r2SCAN predicts that hexagonal iron monogermanide (P6/mmm, hexagonal) has an a-axis length of 4.986 Å, a cell length c of 4.110 Å, a density of 7.232 g/cc, an average nearest-neighbor distance ⟨dNN⟩ of 2.498 Å, a shortest bond length from Ge to its first coordination sphere of 2.493 Å and a longest Ge–neighbour distance in the first coordination sphere of 2.509 Å. When it is measured, a = 5.002, c = 4.055 Å. PBEsol predicts that Rb3BrI2 (P-3m1, trigonal) (on the lattice of K3BrI2) (remark: without LO-TO splitting) has a maximum zone-center phonon frequency (no LO-TO splitting) of 115 1/cm. r2SCAN+D3(BJ) gives HfSeH2 (R-3m, rhombohedral) (-2% biaxial strain in the (0001) plane) a calculated electronic band gap of 0.76 eV. PBEsol gives W2IrRh (P4/mmm) a C13 of 228.5 GPa, a C33 of 577.9 GPa, a C44 of 227.4 GPa, a Hill-averaged Poisson ratio of 0.269, a speed of sound (longitudinal, polycrystalline) of 5.622 km s⁻¹ and a vt (polycrystal) of 3.161 km s⁻¹. SCAN predicts that rock-salt indium(II) telluride (+3% shear strain between [001] and [110]) has a DOS near EF (about ±0.2 eV) of 0.467 states/eV per atom and an average vF of 9.890 10⁵ m/s. MACE-MPA-0 (machine-learned potential) gives Mg3Cu4S5Se2 (R3m, rhombohedral) (remark: without LO-TO splitting) a maximum zone-center phonon frequency (no LO-TO splitting) of 333 1/cm. SevenNet-l3i5 (machine-learned potential) predicts that LaSc4 (I4/mmm, tetragonal) has an atomic volume of 26.5 Å3/atom. r2SCAN gives digallium pentatelluride (I4/m, tetragonal) (-1.2% uniaxial strain along [001]) a calculated electronic band gap of 1.32 eV. Experimentally, Ga2Te5 (I4/m) has a smallest direct gap of 1.36 eV (film, optical absorption corrected for scattering).